{"formula": "h-W2N3", "xc": "r2SCAN+D3(BJ)", "atomic volume [Å³ per atom]": 11.1}
{"formula": "Sr2Na4SeS3", "sg": "Cm", "xc": "SevenNet-0 (machine-learned potential)", "atomic volume [Å³ per atom]": 25.9}
{"formula": "Ti3Pd5", "sg": "P4/mmm", "xc": "PBEsol", "atomic volume [Å³ per atom]": 15.0}
{"formula": "K2NaScF6", "sg": "I4/m", "xc": "r2SCAN", "atomic volume [Å³ per atom]": 14.9, "observed": "K2NaScF6 (Fm-3m): volume = 15.20 Å³/atom (diffraction)"}
{"formula": "Nb5Se4", "sg": "I4/m", "xc": "r2SCAN", "atomic volume [Å³ per atom]": 19.0}
{"formula": "Pt3Ga", "sg": "I4/mcm", "xc": "PBEsol", "atomic volume [Å³ per atom]": 14.7, "observed": "Pt3Ga (P4/mbm): volume = 14.76 Å³/atom (diffraction)"}
{"formula": "V7CrC4O4", "sg": "Cm", "xc": "SevenNet-l3i5 (machine-learned potential)", "atomic volume [Å³ per atom]": 9.9}
{"formula": "TiSe2", "sg": "R-3m", "xc": "rVV10", "atomic volume [Å³ per atom]": 23.2, "observed": "TiSe2 (P-3m1): volume = 21.80 Å³/atom (diffraction)"}
{"formula": "AlGa5P2As4", "sg": "C2/m", "xc": "r2SCAN", "atomic volume [Å³ per atom]": 18.1}
{"formula": "Hf2Mo3Si4", "sg": "P21/c", "xc": "r2SCAN+SOC", "atomic volume [Å³ per atom]": 15.4}
{"formula": "CrAs2", "sg": "Cmc21", "xc": "r2SCAN+rVV10", "atomic volume [Å³ per atom]": 15.2}
{"formula": "NaLi2LaP2", "sg": "P-3m1", "xc": "PET-OMat-S+D3(BJ) (machine-learned potential)", "atomic volume [Å³ per atom]": 18.1}
{"formula": "NbIr3", "sg": "P63/mmc", "xc": "r2SCAN", "atomic volume [Å³ per atom]": 14.8, "observed": "NbIr3 (Pm-3m): volume = 14.75 Å³/atom (diffraction)"}
{"formula": "Zn3S2Se", "sg": "Cmc21", "xc": "HSE06", "atomic volume [Å³ per atom]": 21.0}
{"formula": "Ti3VC3N", "sg": "Cm", "xc": "GFN1-xTB (tight binding)", "atomic volume [Å³ per atom]": 9.1}
{"formula": "Pb4ZnCdSn2Te8", "sg": "I4/mmm", "xc": "vdW-DF-cx", "atomic volume [Å³ per atom]": 31.8}
{"formula": "Ca2BiF", "sg": "P21/c", "xc": "PET-MAD-S 1.6+D3(BJ) (machine-learned potential)", "atomic volume [Å³ per atom]": 26.2}
{"formula": "Pt3Sn2", "sg": "Pnma", "xc": "PET-OMat-S (machine-learned potential)", "atomic volume [Å³ per atom]": 19.2}
{"formula": "IrGeP", "sg": "Pmn21", "xc": "HSE06", "atomic volume [Å³ per atom]": 15.7}
{"formula": "RuPtRh4Co2Al8", "sg": "P2/m", "xc": "r2SCAN", "atomic volume [Å³ per atom]": 12.9}
{"formula": "CdFeGe2O6", "sg": "C2/c", "xc": "PET-OMat-S (machine-learned potential)", "atomic volume [Å³ per atom]": 12.7}
{"formula": "Ni2In3Sb", "sg": "Fmm2", "xc": "r2SCAN+rVV10", "atomic volume [Å³ per atom]": 18.2}
{"formula": "Ir4Ru", "sg": "I4/m", "xc": "PBEsol", "atomic volume [Å³ per atom]": 13.9}
{"formula": "LaY2In", "sg": "I-4m2", "xc": "r2SCAN", "atomic volume [Å³ per atom]": 30.1}
{"formula": "Co2Cu3Al2", "sg": "C2/m", "xc": "r2SCAN", "atomic volume [Å³ per atom]": 11.6}
{"formula": "ordered W0.25Mo0.75", "sg": "Fm-3m", "xc": "PBEsol", "atomic volume [Å³ per atom]": 15.4}
{"formula": "Y5GaAl4", "sg": "P4/mmm", "xc": "MACE-MPA-0 (machine-learned potential)", "atomic volume [Å³ per atom]": 23.7}
{"formula": "SrLa4Te5", "sg": "I4/mmm", "xc": "MACE-MPA-0 (machine-learned potential)", "atomic volume [Å³ per atom]": 34.6}
{"formula": "Ru8Ge", "sg": "C2/m", "xc": "PBEsol", "remark": "doubtful: it relaxed to a cell whose proportions differ from the given one's by over 8%", "atomic volume [Å³ per atom]": 13.5}
{"formula": "ordered Hf0.75Zr0.25Se3", "sg": "Cm", "xc": "r2SCAN+D3(BJ)", "atomic volume [Å³ per atom]": 23.7}
{"formula": "VZn3Ga3", "sg": "R-3m", "xc": "r2SCAN", "atomic volume [Å³ per atom]": 15.5}
{"formula": "elpasolite Cs2NaLaBr6", "sg": "Fm-3m", "xc": "SevenNet-l3i5+D3(BJ) (machine-learned potential)", "atomic volume [Å³ per atom]": 38.4}